[r2SCAN+D3(BJ)] orthorhombic AlBN2 (Pmm2): distance from nitrogen to the furthest atom in its first coordination sphere = 1.745 angstrom
[MACE-MPA-0 (machine-learned potential)] monoclinic Ca2Mg4AsBi3 (Cm) (remark: without LO-TO splitting): top zone-centre optical mode = 256 cm⁻¹
[DFT-PBEsol] Li2CaSrH6 (P4/mmm): Hill-averaged shear modulus GH = 52.66 GPa, VRH-averaged elastic modulus E = 115.9 GPa, C11 = 124.0 GPa, C12 = 11.11 GPa, C13 = 9.61 GPa
[DFT-r2SCAN] monoclinic Nb4V2C3 (C2/m): average DOS within approximately ±0.2 eV of the Fermi level = 0.426 states/eV per atom
[DFT-PBEsol] SnSeTe, two-dimensional structure (remark: doubtful): WF = 5.31 eV
[DFT-PBE] hexagonal La5CoGe3 (P6_3/mcm): volume per atom = 28.2 Å3/atom
[DFT-PBE] simple cubic antimony: average DOS within approximately ±0.4 eV of the Fermi level = 0.486 states/eV per atom
[PET-OMAD-S (machine-learned potential)] rhombohedral Sn2Si3C5 (R3m) (remark: doubtful: it includes the strain energy of another functional's geometry): heat of formation = 0.67 eV/atom
[DFT-PBE] trigonal InGa2PAs2 (P3m1): heat of formation = -0.29 eV/atom
[DFT-PBEsol] wurtzite SiGe, uniaxially strained by -1.2% along [11-20]: volume per atom = 21.0 Å3/atom
[SevenNet-0 (machine-learned potential)] wurtzite aluminum nitride (P6_3mc), at the lattice parameters of GaN (remark: without LO-TO splitting): top zone-centre optical mode = 634 cm⁻¹; vs measured: AlN (F-43m): highest zone-centre phonon 646 cm⁻¹ (film, infrared spectroscopic ellipsometry)
[optB88-vdW] orthorhombic CaPb5SnGeO2 (Amm2): average DOS within approximately ±0.2 eV of the Fermi level = 0.300 states/eV per atom
[WC] B1 indium nitride: Hill-averaged shear modulus GH = 103.7 GPa, VRH-averaged elastic modulus E = 260.4 GPa, C11 = 283.6 GPa, C12 = 124.7 GPa, C44 = 123.8 GPa, polycrystalline Poisson's ratio ν (Hill average) = 0.256
[DFT-PBEsol] calcite-type vanadium borate (R-3c): average DOS within approximately ±0.2 eV of the Fermi level = 0.420 states/eV per atom, spin polarisation of the electronic states near the Fermi level = 100 %, maximum local spin moment = 1.850 Bohr magnetons
[DFT-PBEsol] rhombohedral Li4CuInSn2 (R-3m): heat of formation = -0.26 eV/atom
[PET-MAD-S 1.6 (machine-learned potential)] NbNF (Cmmm): bulk modulus K = 187 GPa